Computed values

Formula & Symmetry & Case & lab value & Functional & Remark & Result \\
\hline
AlTaO4 & C2/m & (001) surface, 12.3 Å film & - & PBEsol & - & surface energy per unit area 0.89 J/m2 \\
tetragonal YPO$_{4}$ & - & (110)-oriented surface, 9.7 Å film & bulk YPO4 (I41/amd): optical gap 8.55 eV (powder, 7 K, exciton peak in VUV luminescence excitation spectrum) & PBE0 & - & calculated direct gap E$_{g}$,dir 7.171 eV \\
trigonal InGaSb$_{2}$ & P3m1, trigonal & - & - & PET-OMat-S+D3(BJ) (machine-learned potential) & - & elastic tensor component C$_{44}$ 17.21 GPa; Voigt-Reuss-Hill Poisson ratio ν$_{VRH}$ 0.294; H$_{V}$ (empirical estimate) 3.088 GPa; v$_{L}$ (polycrystal) 3.551 km s⁻¹; transverse wave speed c$_{T}$ in a polycrystalline solid 1.918 km s⁻¹; θ$_{D}$ from the mean sound velocity 200.8 K \\
RuIrSi4 & R-3m & (11-20) surface, 5.7 Å film & - & PBEsol & - & surface energy per unit area 1.56 J/m2 \\
monoclinic Cs$_{3}$La$_{3}$Si$_{2}$I$_{4}$ & Cc, monoclinic & $\mathrm{Ca_{La}}$ center (site 1 of 3), 1 in 6 & - & PET-OMat-S (machine-learned potential) & - & substitution energy E$_{sub}$ 0.14 eV \\
Zn2AsBr & R3m & (11-20) slab, thickness t = 6.1 Å & - & HSE06 & - & EA 3.46 eV \\
chalcopyrite MgSiAs$_{2}$ & - & - & - & PBEsol & - & formation enthalpy -0.29 eV atom⁻¹ \\
bct Si & I4/mmm & - & Si (Fd-3m): volume 20.02 Å³/atom (298 K, diffraction) & PBE & - & volume per atom 21.6 Å3/atom \\
HfSiO4 & Cmmm & (010) surface, 9.8 Å film & - & PBE & doubtful: it includes the strain energy of another functional's geometry & surface energy per unit area 1.39 J/m2 \\
trigonal In$_{2}$PSb & P3m1, trigonal & - & - & PET-OMAD-S (machine-learned potential) & - & bulk modulus K 50 GPa \\
WSSe & P-3m1 & sheet, 1 layer & - & PET-OMAD-S+D3(BJ) (machine-learned potential) & - & cleavage energy 0.90 J/m2 \\
Y$_{2}$C electride & - & (11-20)-oriented surface, 5.3 Å film & - & SevenNet-l3i5 (machine-learned potential) & - & surface energy per unit area 1.07 J/m2 \\
fluorite-type CoSi$_{2}$ & Fm-3m, cubic & (111)-oriented surface, 12.3 Å film & - & PBEsol & - & avg. NN distance r$_{NN}$ 2.281 Å; geometric slab thickness excluding atomic radii 10.48 Å; shortest interatomic distance 2.268 Å \\
NaYAgIn & P4mm & (110) surface, 5.1 Å film & - & PBE & - & avg. NN distance r$_{NN}$ 3.027 Å; geometric slab thickness excluding atomic radii 3.682 Å; shortest interatomic distance 2.908 Å \\
trigonal BeBr$_{2}$ & P3$_{1}$21, trigonal & $\mathrm{Br_{i}}^{0}$ center, 27-atom cell & - & PBE & - & maximum displacement of a host atom from its unrelaxed position 1.112 Å \\
monoclinic ZrPdTe$_{4}$ & C2/m, monoclinic & - & - & PBEsol & - & formation enthalpy -0.50 eV atom⁻¹ \\
Au6Ag & C2/m & (001) surface, 12.7 Å film & - & PBEsol & - & avg. NN distance r$_{NN}$ 2.789 Å; geometric slab thickness excluding atomic radii 11.38 Å; shortest interatomic distance 2.724 Å \\
monoclinic Sn$_{2}$PbGeSi$_{4}$O$_{16}$ & Cm, monoclinic & - & - & r²SCAN & - & direction-averaged hole mass m$_{h}$ (harmonic mean) 1.571 mₑ; energy relative to the composition-weighted average of SnGeSi$_{2}$O$_{8}$ and SnPbSi$_{2}$O$_{8}$ in their Pm forms 8.458 meV per atom \\
trigonal Cd$_{2}$HgSeTe$_{2}$ & P3m1, trigonal & (11-20)-oriented surface, 9.0 Å film & - & PBEsol & - & surface energy per unit area 0.22 J/m2 \\
hexagonal Mn$_{3}$Sn & P6$_{3}$/mmc, hexagonal & (0001)-oriented surface, 4.2 Å film & - & PET-OMat-S (machine-learned potential) & - & surface energy per unit area 1.20 J/m2 \\
trigonal HgZnBiBr & P3m1, trigonal & (11-20)-oriented surface, 7.0 Å film & - & PBE+D3(BJ) & - & EA 4.06 eV \\
4H hexagonal Ag & - & (0001)-oriented surface, 12.1 Å film & Ag (Fm-3m): mean surface energy 1.1 J/m² & WC & doubtful: it includes the strain energy of another functional's geometry & surface energy per unit area 0.97 J/m2 \\
monoclinic Si$_{5}$C$_{4}$Ge & Cm, monoclinic & $\mathrm{Va_{Si}}^{0}$ center (next to 3 C), 30-atom cell & - & LAK & - & mean density of states in a window of roughly ±0.4 eV centred on E$_{F}$ 0.046 states/eV per atom \\
rhombohedral BiSbTe$_{3}$ & R3m, rhombohedral & - & - & LDA & - & volume per atom 32.2 Å3/atom \\
orthorhombic BN & Fmm2, orthorhombic & 2D sheet, 1 layer & BN (hexagonal, P63/mmc): band gap 5.9 eV (monolayer, 298 K, approximate value) & PBE0@PBE & - & calculated bandgap 6.33 eV \\
trigonal MgZnTe$_{2}$ & P3m1, trigonal & (11-20)-oriented surface, 8.8 Å film & - & HSE06@PBE & - & VBM depth below vacuum 6.08 eV \\
SrCaTi2O6 & I-42m & (100) surface, 10.8 Å film & - & PBE & - & EA 3.76 eV \\
monoclinic Pb$_{3}$Sn$_{3}$S$_{3}$Te$_{2}$Se & Cm, monoclinic & $\mathrm{Va_{S}}^{0}$ center (site 1 of 2), 36-atom cell & - & PBEsol & - & average outward displacement of the defect's nearest neighbors -0.094 Å; maximum displacement of a host atom from its unrelaxed position 0.218 Å \\
tetragonal SrTiO$_{3}$ & - & $\mathrm{Va_{Ti}}^{0}$ center, 30-atom cell & - & LDA & doubtful: the moment doesn't fit the electron count, so bands are partly filled on this k-mesh & total magnetic moment per cell 3.615 Bohr magnetons; largest single-site spin moment (m$_{max}$) 0.441 Bohr magnetons \\
rhombohedral CoPtSi$_{4}$ & R-3m, rhombohedral & $\mathrm{Al_{Co}}$ center, 1 in 4 & - & r²SCAN & - & mean density of states in a window of roughly ±0.4 eV centred on E$_{F}$ 0.254 states/eV per atom \\
trigonal MgCd$_{2}$SeTe$_{2}$ & P3m1, trigonal & $\mathrm{Bi_{Se}}$ center, 1 in 4 & - & mBJ & - & total magnetic moment per cell 1 Bohr magnetons; largest single-site spin moment (m$_{max}$) 0.494 Bohr magnetons \\
HfGeZrTiO8 & C2 & neutral O vacancy (next to 1 Ti), 24-atom cell & - & PBEsol & doubtful: it relaxed to a cell whose proportions differ from the given one's by over 8% & calculated largest gap near E$_{F}$ 2.383 eV; calculated energy of the lowest unoccupied state relative to the highest occupied state 0.510 eV \\